Simulation summary

Task: estimate the SG4 result for WTa2Ru5 in Fmm2.
Answer: average volume per atom 14.7 Å3/atom

Q: What does MACE-MPA-0 (machine-learned potential) give for Pd5PtGe8 in P2/m?
A: The average volume per atom is 17.9 Å3/atom.

As measured, VO2 (P42/mnm) has a volume of 9.77 Å³/atom (diffraction).
Task: estimate the PET-OMat-S (machine-learned potential) result for rutile vanadium dioxide in P4_2/mnm.
Answer: average volume per atom 10.3 Å3/atom

Task: estimate the DFT-PBEsol result for La5Bi4Sb in Immm.
Answer: average volume per atom 34.9 Å3/atom

Task: estimate the r2SCAN+D4 result for Cd2SSe in I-42d.
Answer: average volume per atom 26.7 Å3/atom

Task: estimate the DFT-PBEsol result for MgLa2Ir3Ga4 in P-4m2.
Answer: average volume per atom 19.1 Å3/atom

Task: estimate the DFT-HSE06 result for LaCoRhPt3 in Imma (remark: not the ground state).
Answer: average volume per atom 18.0 Å3/atom

Task: estimate the MACE-MPA-0 (machine-learned potential) result for B3 aluminium phosphide.
Answer: average volume per atom 20.7 Å3/atom

Q: What does PET-OMat-S (machine-learned potential) give for FeMo3B4 in Pm?
A: The average volume per atom is 9.9 Å3/atom.

Q: What does EAM (force field) give for Ta8NiPt3 in P422?
A: The average volume per atom is 17.2 Å3/atom.

Task: estimate the DFT-r2SCAN result for KI2 in C2/m.
Answer: average volume per atom 50.3 Å3/atom

Q: What does LDA+SOC give for AlSiTe in R-3m?
A: The average volume per atom is 26.0 Å3/atom.

Task: estimate the DFT-HSE06 result for Mg2Zn5Hg3S6Se4 in C2.
Answer: average volume per atom 23.4 Å3/atom

Task: estimate the r2SCAN+rVV10 result for Ti5In2Bi in I4/mmm.
Answer: average volume per atom 18.6 Å3/atom

Q: What does DFT-PBEsol give for In5Al in Cmmm?
A: The average volume per atom is 24.2 Å3/atom.

As measured, SrBi2O6 (P-31m) has a volume of 15.77 Å³/atom (diffraction).
Q: What does DFT-PBEsol give for SrBi2O6 in P-31m?
A: The average volume per atom is 16.0 Å3/atom.

Task: estimate the BLYP result for Pb5STe3Se in Imm2.
Answer: average volume per atom 36.4 Å3/atom

Task: estimate the DFT-HSE06 result for Yb2Ni4AsP3 in Amm2.
Answer: average volume per atom 14.4 Å3/atom

Q: What does r2SCAN+rVV10 give for Ir4Ni5 in I4/mmm?
A: The average volume per atom is 12.1 Å3/atom.

Q: What does DFT-HSE06 give for RbLiCuAs in P2_1/m?
A: The average volume per atom is 25.9 Å3/atom.

Task: estimate the GFN1-xTB (tight binding) result for InAl3GaP3As2 in Cm.
Answer: average volume per atom 22.4 Å3/atom

Q: What does DFT-PBEsol give for BaAu3Si in I4mm?
A: The average volume per atom is 21.8 Å3/atom.

Q: What does DFT-r2SCAN give for Ba2MgSn6 in P-3m1?
A: The average volume per atom is 30.4 Å3/atom.

Q: What does PET-OMAD-S (machine-learned potential) give for CaPdAgSi2 in I-4m2?
A: The average volume per atom is 17.7 Å3/atom.